GaS, two-dimensional crystal, parallel-stacked bilayer, S on top of S / PBE+D3(BJ) / cell parameter a: 3.603 Å / average nearest-neighbor distance ⟨d_NN⟩: 2.356 Å / out-of-plane distance between the outermost atoms: 13.02 Å / center-to-center interlayer distance: 8.350 Å
AgAl (P4/nmm), m/n superlattice, m = 2, n = 2 / PET-OMAD-S (machine-learned potential) / mean atomic volume: 16 A^3/atom [lab value: AgAl (R-3m): volume = 17.18 Å³/atom (diffraction)]
BaAsP (P6/mmm), m/n superlattice, m = 2, n = 2 / RPBE / density of states within about 0.4 eV of the Fermi energy: 0.430 states/eV per atom
SnFe3Mn3Ge (P3m1), m/n superlattice, m = 2, n = 2 / DFT (LDA) (remark: doubtful: it includes the strain energy of another functional's geometry) / E_f: 0.1 eV/atom
TiZrSr2O6 (P4/mmm), m/n superlattice, m = 2, n = 2 / DFT-PBE / mean atomic volume: 14 A^3/atom
BaSrAl8 (P4/mmm), 1 + 1 superlattice / PET-OMAD-S (machine-learned potential) / K_0: 51 GPa
Pt6SbAs (I4mm), 1 + 1 superlattice / vdW-DF-C09 (remark: doubtful: it includes the strain energy of another functional's geometry) / E_f: 0.0 eV/atom
GeSb2Se4, two-dimensional crystal, bilayer, 180° twist, Se on top of Se / rev-vdW-DF2 (remark: doubtful) / E_vac − E_F: 5.8 eV
PbSnSSe (Pmm2) / DFT-PBE / calculated density: 6.420 g/cc / average nearest-neighbor distance ⟨d_NN⟩: 2.891 Å / cell parameter a: 4.250 Å / b lattice parameter: 6.034 Å / c-axis lattice parameter: 4.407 Å / average distance from Se to its 6 nearest neighbors: 3.049 Å
ZnCd2Se3 (P3m1) / PET-OMAD-S (machine-learned potential) / E_f: -0.6 eV/atom
SbGaSe2S, two-dimensional crystal, 180°-twisted bilayer, Se-on-S stacking / DFT (LDA) (remark: doubtful) / EA: 5.0 eV
In2AlNSb2 (I-4m2) / DFT-PBEsol / mean atomic volume: 25 A^3/atom
Cu3Ga (P63/mmc) / WC / mean atomic volume: 12 A^3/atom
GeZrO4 (Pc) / SevenNet-l3i5 (machine-learned potential) / elastic Debye temperature θ_D: 564.0 K
Ta2CN (P-6m2), m/n superlattice, m = 2, n = 2 / DFT-PBE / calculated density: 14.29 g/cc / average nearest-neighbor distance ⟨d_NN⟩: 2.233 Å / cell parameter a: 3.004 Å / c-axis lattice parameter: 11.54 Å / average distance from N to its 6 nearest neighbors: 2.262 Å / average distance from C to its 6 nearest neighbors: 2.249 Å
SnGe3Se2S2 (Pm), m/n superlattice, m = 2, n = 2 / DFT-PBEsol / calculated density: 5.272 g/cc / average nearest-neighbor distance ⟨d_NN⟩: 2.607 Å / cell parameter a: 3.992 Å / b lattice parameter: 7.840 Å / c-axis lattice parameter: 11.25 Å / interaxial angle β in the conventional cell: 91.52 deg
SnS2, sheet, two layers, turned 180°, S over S / hybrid DFT (HSE06) / calculated band gap E_g: 2.3 eV
HgInNaSr (P4/nmm), m/n superlattice, m = 1, n = 1 / DFT-PBE / mean atomic volume: 30 A^3/atom
Sn2KCsI6 (P4/mmm), m/n superlattice, m = 1, n = 1 / DFT-PBE / mean atomic volume: 50 A^3/atom
ZrCl, sheet / PBE+D2 / E_vac − E_F: 3.9 eV
Au2NaCs (P4/mmm) / WC / density of states within about 0.4 eV of the Fermi energy: 0.104 states/eV per atom
W2SiGe (Pmm2) / PW91 / E_f: 0.1 eV/atom
M'-TaYO4 / HSE06@PBE / calculated band gap E_g: 5.9 eV [lab value: optical gap = 5.1 eV (at an unstated temperature, from absorption and luminescence, on a powder)]
defect chalcopyrite Ga2CdS4 (I-4) / HSE06@PBE / calculated band gap E_g: 3.1 eV [lab value: band gap = 3.44 eV (298 K, direct; nature of gap disputed, absorption)]
W2NbTaS4Se4 (Pm), m/n superlattice, m = 1, n = 1 / rev-vdW-DF2 / density of states within about 0.4 eV of the Fermi energy: 0.432 states/eV per atom
chalcopyrite InAgTe2 / HSE06@PBE / calculated band gap E_g: 0.9 eV [lab value: band gap = 0.97 eV (chalcopyrite, 300 K)]
MoTe2, two-dimensional crystal, bilayer, 180° twist, Te on top of Te / hybrid DFT (HSE06) / calculated lowest direct band-gap energy E_dir: 1.654 eV
RuCoO3 (R3c) / PET-OMat-S (machine-learned potential) (remark: not the ground state) / K_0: 180 GPa
Cd2Cs2Br3Cl3 (R-3m), m/n superlattice, m = 2, n = 2 / HSE06@PBE / calculated band gap E_g: 2.1 eV
Sn8AuPd (C222) / DFT-PBE / density of states within about 0.4 eV of the Fermi energy: 0.414 states/eV per atom
HfSeTe, sheet, two layers, parallel, Te over Se / DFT-PBE (remark: doubtful) / E_vac − E_F: 4.8 eV
SnZn2Ru4Ge (P4/mmm), m/n superlattice, m = 3, n = 3 / DFT-PBEsol / E_f: -0.1 eV/atom